First-principles data

crystal, space group, system, measured, functional, remark, result
ferroelectric LiNbO3, R3c, -, -, DD-r²SCANH with spin-orbit coupling, -, "bandgap difference (lowest direct − fundamental, DD-r2SCANH) 0.09 eV"
TcCo2Ga8, Cmmm, -, -, r²SCAN, the magnetic order is undecided, max. atomic moment 0.24 Bohr magnetons; magnetization 0.04 T; absolute value of the spin polarization at EF 13 %; energy of the lowest non-ferromagnetic order relative to the ferromagnetic state 1 meV per magnetic atom
Ti3GeO8, P2/m, -, -, r²SCAN, -, average surface energy of the equilibrium crystal shape 0.968 J/m^2; fractional area of the dominant set of symmetry-equivalent faces on the Wulff polyhedron 32 %; flatness of the equilibrium crystal habit 1.17; particle elongation (Gibbs–Wulff construction) 1.62; sphericity (Wulff construction) 0.88; formation energy of a 5 nm nanoparticle -2.851 eV/atom
Cu24Al7Bi, Imm2, -, -, r²SCAN, -, calculated density 7.99 g/cm^3; energy relative to competing phases 52 meV atom⁻¹; cohesive energy 3.90 eV/atom; DOS at the Fermi level 0.30 per eV per atom
Y2MnFeO6, P21/c, (11-3) surface plane, -, r²SCAN+U, -, energy of adsorption of NH3 at a metal or metalloid ion site -1.17 eV
Ti6Ge5, Ibam, (010) surface plane, -, GGA-PBEsol, -, WF 4.45 eV
ZnXe7I8F56, C2/m, (22-1) surface plane, -, r²SCAN+rVV10, perhaps lowered by a distortion, surface energy per unit area 0.19 J/m^2
chalcopyrite MgSnP2, -, -, -, "r²SCAN's harmonic phonons, and in part a learned potential's expansion of a structure that it relaxed and DFT didn't", -, "zero-point correction to Eg calculated with r2SCAN phonons -107 meV; ΔEg(300 K) vs. the clamped-nuclei gap (r²SCAN phonons) -220 meV; rate of band-gap change with temperature around 300 K, using r2SCAN lattice dynamics -0.566 meV/K"
HfNbB4, Immm, -, -, r²SCAN, -, atomic volume 9.5 Å³ per atom
Hg2TeS, I-42d, -, -, HSE, -, calculated energy band gap 0.00 eV
Hg2BeTe3, Cmc21, -, -, r²SCAN+rVV10, -, calculated density 7.34 g/cm^3; energy relative to competing phases 13 meV atom⁻¹; cohesive energy 2.38 eV/atom
SrMn4O8, C2/m, -, -, HSE, -, "calculated smallest direct band-gap energy Eg,dir 2.87 eV"
CdIn2Ga2P4Se, R3m, -, -, r²SCAN+rVV10, -, atomic volume 23.7 Å³ per atom
2H-NbSe2, P63/mmc, -, -, r²SCAN+rVV10, -, E_exf 22.6 meV/Å^2; non-dispersion part of the exfoliation energy 4.8 meV/Å^2
Ho3Er3MnBi2, P-62m, -, -, r²SCAN, -, B0 58 GPa
ZnSiAsP, I212121, -, -, HSE, -, calculated energy band gap 1.79 eV
Ti4AlGe7, I-4m2, -, -, r²SCAN, -, B0 119 GPa
Zn5In2S8, I-4m2, -, "Zn5In2S8 (P3m1): band gap = 2.88 eV (powder, diffuse reflectance)", HSE, -, "calculated smallest direct band-gap energy Eg,dir 2.64 eV; calculated SOC-corrected band gap 2.62 eV"
PtAl35N36, P3m1, -, -, r²SCAN, -, formation energy -1.52 eV/atom
ScRhSi2, Pnma, (110) surface plane, -, r²SCAN, -, WF 4.13 eV
Mg2HgCdSe4, I-42m, -, -, HSE, -, "calculated smallest direct band-gap energy Eg,dir 1.94 eV"
orthorhombic CrVO4, Cmcm, -, -, r²SCAN+U+rVV10, -, magnetization M 0.00 Bohr magnetons per atom
Sr3BiN, Pm-3m, -, -, r²SCANh, -, magnetization M 0.00 Bohr magnetons per atom
Au2In2TeSe3, C2, -, -, HSE, -, "calculated smallest direct band-gap energy Eg,dir 1.44 eV; calculated SOC-corrected band gap 1.23 eV"